DFT results

monoclinic Ta5NbC3 (space group Cm) by PBEsol -> volume 13.6 Å3/atom
trigonal Tl2S (space group P-3m1) by SCAN+rVV10 -> volume 30.0 Å3/atom; vs measured: volume = 28.71 Å³/atom (diffraction)
YScInN3 (space group P3m1) by PET-OMAD-S (machine-learned potential) -> volume 12.6 Å3/atom
rhombohedral As2SSe2 (space group R-3m), ε_biax = -1.5% in the (0001) plane by rVV10 -> volume 22.9 Å3/atom
tetragonal Mo2NiSi2 (space group P4/mbm) by LDA -> volume 12.9 Å3/atom
monoclinic Cs2Li2Cd2TeSe3 (space group C2) by PET-OMat-S (machine-learned potential) -> volume 31.2 Å3/atom
hexagonal ScNi3B2 (space group P6/mmm) by PET-OMat-S (machine-learned potential) -> volume 10.5 Å3/atom
YRhPtAu (space group Pmmm) by r²SCAN+SOC -> volume 17.4 Å3/atom
monoclinic InSbV2O8 (space group P2) by LDA -> volume 17.1 Å3/atom
tetragonal Ge2SnSSe2 (space group I4mm) by r²SCAN -> volume 23.9 Å3/atom
CuTaO3 (space group C2/m) by r²SCAN-L -> volume 13.9 Å3/atom
hexagonal SrPdP (space group P-6m2) by SevenNet-0 (machine-learned potential) -> volume 22.3 Å3/atom
Mo2N (space group R-3m), at 8 GPa by LDA -> volume 11.3 Å3/atom; vs measured: Mo2N (I41/amd) at ambient pressure: volume = 11.76 Å³/atom (diffraction)
V4CrMn (space group P4/mmm) by PET-OMat-S (machine-learned potential) -> volume 12.5 Å3/atom
Rb3K2AgSb2 (space group R-3m) by mBEEF -> volume 40.2 Å3/atom
cubic TiMnCoSn (space group F-43m), ε_biax = +3% in the (001) plane by r²SCAN -> volume 14.2 Å3/atom
triclinic MgZn2In2Se6 (space group P1) by PBEsol -> volume 25.8 Å3/atom
trigonal Sn3SeTe2 (space group P3m1) by LDA -> volume 28.8 Å3/atom
Sr5EuMg2Ag4 (space group I4/mmm) by PBEsol -> volume 30.0 Å3/atom
rhombohedral HgZnSeTe (space group R3m) by PET-OMat-S (machine-learned potential) -> volume 30.1 Å3/atom
monoclinic VP2 (space group C2/m), [001] axis strained uniaxially by +0.8% by HSE06 -> volume 13.3 Å3/atom
tetragonal Zr2CO (space group P4mm) by vdW-DF2 -> volume 13.4 Å3/atom
tetragonal Zr3Zn (space group I4/mmm) by PBEsol -> volume 19.8 Å3/atom
HfZrTiSe4S2 (space group Cm) by rVV10 -> volume 23.9 Å3/atom